Calculated properties

We ran PBEsol with the gap of HSE06, with independent particles on GeSeS (#122) (gap: HSE06, wavelength: 193, period: 100, width: 30, height: 150) and found that its film's refractive index n at 193 nm is 1.96 and its film's extinction coefficient k at 193 nm is 1.04.
We ran DD-r2SCANH with spin-orbit coupling on SrHgO2 (R-3m) and found that its calculated band gap is 5.2 eV.
We ran rev-vdW-DF2 on BS (#166) and found that its energy of formation is -0.5 eV/atom.
When Ba₂SrPb₆Ge₆O₂₁ (#167) (temperature: 300) is calculated with Boltzmann equation in PET-MAD, on a structure that the potential relaxed and DFT didn't, the mean lattice thermal conductivity at 300 K by the Boltzmann equation in a learned potential is 0.74 W/(m K), the lattice thermal conductivity in its best direction at 300 K by the Boltzmann equation in a learned potential is 0.86 W/(m K), the lattice thermal conductivity in its worst direction at 300 K by the Boltzmann equation in a learned potential is 0.69 W/(m K), the ratio of the best direction's lattice thermal conductivity to the worst's at 300 K by the Boltzmann equation in a learned potential is 1.25, the mean lattice thermal conductivity with one isotope of each element at 300 K by the Boltzmann equation in a learned potential is 0.75 W/(m K) and the mean width of the phonons, as a share of their frequency, at 300 K by the Boltzmann equation in a learned potential is 5.59 %.
We ran r2SCAN+rVV10 on (BF₃)(PF₃) (#19) and found that its energy of formation is -2.8 eV/atom.
We ran r2SCAN on Cs₆MgTl₆Sn₆ (#148) and found that its density is 5.78 g/cm³, its energy above competing phases is 29 meV/atom and its cohesive energy is 2.25 eV/atom.
Experiment gives LiTaO3 (R3c) a Young's modulus of 200 GPa (approximate value). Experiment gives LiTaO3 (trigonal, R3c) a shear modulus of 92.02 GPa (298 K, Hill average of measured adiabatic single-crystal elastic constants). We ran r2SCAN+rVV10 on LiTaO₃ (#167) and found that its shear modulus is 112 GPa and its Young's modulus is 275 GPa.
We ran r2SCAN+rVV10 on the (103) AgZn₂InTe₄ surface (#82) and found that its surface energy is 0.5 J/m2.
We ran HSE06 on Se₃S (#152) and found that its calculated band gap is 1.9 eV.
When XeCl₂ (#139) is calculated with HSE06, the calculated least direct gap is 4.42 eV.
In experiments on HgO (Pnma), the formation enthalpy is -90.71 kJ/mol (298 K, red form). When montroydite (HgO) (#62) is calculated with r2SCAN, the energy of formation is -0.4 eV/atom.
When Ti₃Ta₂N₄ (#164) is calculated with r2SCAN, the mean ε2 of the transitions between bands from 800 to 2500 nm is 38.0, the mean absorption of a small sphere in water from 700 to 1350 nm is 4.6 μm² per μm³ and the mean absorption of a small sphere in water from 400 to 700 nm is 27.7 μm² per μm³.
In experiments on ZrHg (P4/mmm), the volume is 20.65 Å³/atom (diffraction). When L10 ZrHg (P4/mmm) is calculated with PBEsol, the volume is 20 Å³/atom.
When MgZr3P4 (Pm-3m) is calculated with r2SCAN with the coupling to phonons, the Sommerfeld coefficient γ in r2SCAN is 8.11 mJ/(mol K²).
We ran r2SCAN on the (201) Zr₃S₄ surface (#65) and found that its work function is 3.6 eV.
We ran Boltzmann equation in PET-MAD, on a structure that the potential relaxed and DFT didn't on BeGa₂O₄ (#122) (temperature: 300) and found that its share of the lattice thermal conductivity that is tunnelling between modes at 300 K by the Boltzmann equation in a learned potential is 1.43 %, its share of the heat-carrying phonons' scattering that is by four-phonon collisions at 300 K by the Boltzmann equation in a learned potential is 3.4 %, its free path beyond which half of the heat is carried at 300 K by the Boltzmann equation in a learned potential is 84.1 nm, its lattice thermal conductivity along a at 300 K by the Boltzmann equation in a learned potential is 23.34 W/(m K), its lattice thermal conductivity along b at 300 K by the Boltzmann equation in a learned potential is 23.34 W/(m K) and its lattice thermal conductivity along c at 300 K by the Boltzmann equation in a learned potential is 26.80 W/(m K).
Experiment gives GeO2 (P42/mnm) a band gap of 4.68 eV (rutile). When argutite (GeO₂) is calculated with B3LYP, the calculated band gap is 3.6 eV.
We ran G₀W₀@HSE06 (with r2SCAN's spin-orbit coupling added) on AgBiP₂Se₆ (#146) (start: HSE06) and found that its least direct gap by G0W0 from HSE06 with spin-orbit coupling is 2.32 eV and its excess of the least direct gap over the band gap by G0W0 from HSE06 with spin-orbit coupling is 0.11 eV.
When D019 Ti₃In is calculated with r2SCAN, the calculated band gap is 0.0 eV.
When MgIn₂Te₄ (#111) (temperature: 300) is calculated with Boltzmann equation in PET-MAD, on a structure that the potential relaxed and DFT didn't, the mean lattice thermal conductivity at 300 K by the Boltzmann equation in a learned potential is 4.45 W/(m K), the lattice thermal conductivity in its best direction at 300 K by the Boltzmann equation in a learned potential is 5.00 W/(m K), the lattice thermal conductivity in its worst direction at 300 K by the Boltzmann equation in a learned potential is 3.36 W/(m K), the ratio of the best direction's lattice thermal conductivity to the worst's at 300 K by the Boltzmann equation in a learned potential is 1.49, the mean lattice thermal conductivity with one isotope of each element at 300 K by the Boltzmann equation in a learned potential is 4.53 W/(m K) and the mean width of the phonons, as a share of their frequency, at 300 K by the Boltzmann equation in a learned potential is 0.99 %.
We ran TASK on GaGeSiP (R3m) and found that its calculated excess of the least direct gap over the band gap in TASK is 0.55 eV.
Experiment gives VH2 (Fm-3m) a volume of 6.49 Å³/atom (diffraction). When VH₂ (#139) is calculated with r2SCAN, the volume is 7 Å³/atom.
When Ag₂BeSnS₄ (#82) is calculated with r2SCAN, the density is 4.62 g/cm³, the energy above competing phases is 2 meV/atom and the cohesive energy is 3.62 eV/atom.
When W₂TeSeS₂ (#8) is calculated with r2SCAN+rVV10, the net moment is 0.0 μB/atom.